Formula & Space group & Case & Functional & Result & observed \\
\hline
Sc3Hf2AlRh6 & Immm & -3.6% biaxial strain in the (010) plane & r²SCAN & cell length a 4.382 Å; lattice constant b 6.720 Å; length of lattice vector c 13.12 Å; mass density 9.767 g/cm^3; average distance from each atom to its closest neighbor 2.719 Å; distance from aluminum to the closest atom in its first coordination shell 2.739 Å & - \\
ordered Si₀.₅Ge₀.₂₅Sn₀.₂₅ & R-3m & - & r²SCAN & cell length a 4.090 Å; length of lattice vector c 40.21 Å; mass density 4.233 g/cm^3; average distance from each atom to its closest neighbor 2.457 Å & - \\
C54 TiSi₂ & Fddd & +0.8% biaxial strain in the (100) plane & r²SCAN & cell length a 4.769 Å; lattice constant b 8.297 Å; length of lattice vector c 8.586 Å; mass density 4.068 g/cm^3; average distance from each atom to its closest neighbor 2.542 Å; distance from titanium to the closest atom in its first coordination shell 2.561 Å & TiSi2 (Fddd): a = 4.8, b = 8.268, c = 8.552 Å (diffraction, on the paper's own axes); unstrained TiSi2 (Fddd): density = 4.1 g/cm³ \\
AgAlO₂ & P6₃/mmc & +1.5% uniaxial strain along [1-100] & r²SCAN & cell length a 2.909 Å; length of lattice vector c 12.23 Å; mass density 6.238 g/cm^3; average distance from each atom to its closest neighbor 1.964 Å; distance from aluminum to the closest atom in its first coordination shell 1.915 Å; distance from aluminum to the furthest atom in its first coordination sphere 1.938 Å & unstrained AgAlO2 (2H, P63/mmc): a = 2.896, c = 12.219 Å (single crystal, X-ray diffraction) \\
Ti₄RhPd & P4/mmm & - & r²SCAN & cell length a 3.064 Å; length of lattice vector c 9.953 Å; mass density 7.124 g/cm^3; average distance from each atom to its closest neighbor 2.706 Å & - \\
phi-AgIn₂ & I4/mcm & - & r²SCAN & cell length a 6.853 Å; length of lattice vector c 5.735 Å; mass density 8.323 g/cm^3; average distance from each atom to its closest neighbor 2.930 Å; distance from indium to the closest atom in its first coordination shell 2.962 Å; distance from indium to the furthest atom in its first coordination sphere 3.007 Å & a = 6.883, c = 5.615 Å (CuAl2 type) \\
HfZrGe2O8 & I-4 & - & r²SCAN & cell length a 4.863 Å; length of lattice vector c 10.56 Å; mass density 7.221 g/cm^3; average distance from each atom to its closest neighbor 1.832 Å & - \\
Sc₃Zn₂In & P4/mmm & - & r²SCAN & cell length a 3.336 Å; length of lattice vector c 10.63 Å; mass density 5.339 g/cm^3; average distance from each atom to its closest neighbor 2.912 Å & - \\
ReRh₂Al₃ & P4/mmm & - & r²SCAN & cell length a 2.979 Å; length of lattice vector c 9.124 Å; mass density 9.698 g/cm^3; average distance from each atom to its closest neighbor 2.590 Å; Re–neighbour distance averaged over the 8 closest atoms 2.625 Å & - \\
Sc₂Zr₂CoNiZn₂ & I4mm & at 8 GPa & r²SCAN & cell length a 4.455 Å; length of lattice vector c 12.89 Å; mass density 6.758 g/cm^3; average distance from each atom to its closest neighbor 2.696 Å; distance from nickel to the closest atom in its first coordination shell 2.667 Å; distance from nickel to the furthest atom in its first coordination sphere 2.730 Å & - \\
HfCl₂Br₂ & P2/c & - & HSE06+D3 & cell length a 6.487 Å; lattice constant b 8.136 Å; length of lattice vector c 6.224 Å; mass density 4.259 g/cm^3; average distance from each atom to its closest neighbor 2.458 Å; conventional-cell β 103.7 deg & - \\
ordered In₀.₅Al₀.₅N & P3m1 & at 6 GPa & r²SCAN & cell length a 3.269 Å; length of lattice vector c 5.407 Å; mass density 5.635 g/cm^3; average distance from each atom to its closest neighbor 1.931 Å; distance from aluminum to the closest atom in its first coordination shell 1.841 Å; distance from aluminum to the furthest atom in its first coordination sphere 1.962 Å & - \\
AgTlI₄ & I-4 & at 3 GPa & r²SCAN & cell length a 6.052 Å; length of lattice vector c 11.74 Å; mass density 6.333 g/cm^3; average distance from each atom to its closest neighbor 2.773 Å; average distance from the Tl site to its 4 nearest neighbors 2.797 Å & - \\
HfTi2IrAu2Al3 & Amm2 & - & r²SCAN & cell length a 4.040 Å; lattice constant b 11.47 Å; length of lattice vector c 6.561 Å; mass density 10.28 g/cm^3; average distance from each atom to its closest neighbor 2.576 Å & - \\
NaLiCa₂AsP & Pm & - & HSE06 & cell length a 6.716 Å; lattice constant b 4.769 Å; length of lattice vector c 9.444 Å; mass density 2.371 g/cm^3; average distance from each atom to its closest neighbor 2.820 Å; conventional-cell β 90.04 deg & - \\
NaSrInF₆ & P312 & at 10 GPa & r²SCAN & cell length a 5.582 Å; length of lattice vector c 4.561 Å; mass density 4.579 g/cm^3; average distance from each atom to its closest neighbor 2.092 Å; distance from strontium to the closest atom in its first coordination shell 2.331 Å; distance from strontium to the furthest atom in its first coordination sphere 2.331 Å & - \\